Computed values

crystal; symmetry; method; average volume per atom [Å3/atom]; experiment
SrIr2Si2; I4/mmm; PBEsol; 17.4; -
Al2SnSe; I-42d; PET-OMAD-S+D3(BJ) (machine-learned potential); 25.8; -
PbBi2O6; P-31m; AM05; 16.1; -
Cs3H2F; I4/mmm; r2SCAN; 30.1; -
Ti2Mo2N3; I4/mmm; PBEsol; 10.5; -
CaScPt2Al; I-4m2; r²SCAN+SOC; 20.3; -
Ta3W13; Amm2; PBEsol; 16.0; -
Zn5Cd3S2Se4Te2; Cm; PBEsol; 25.0; -
In4NPAs2; Pmm2; GFN1-xTB (tight binding); 24.1; -
MgBe7C4; P-43m; SG4; 7.5; -
CaMg5ZnCu; Imm2; PET-OMat-S (machine-learned potential); 22.3; -
Ti3Al; P63/mmc; EAM (force field); 17.2; volume 16.72 Å³/atom (300 K, diffraction)
Pd4CuSn; C2/m; r2SCAN; 15.2; -
SrAl2As2; P63/mmc; r²SCAN+D3(BJ)-ATM; 24.5; -
CoCu; Pmma; EAM (force field); 11.5; -
Mg2Cd3AgCu2; C222; PBEsol; 16.9; -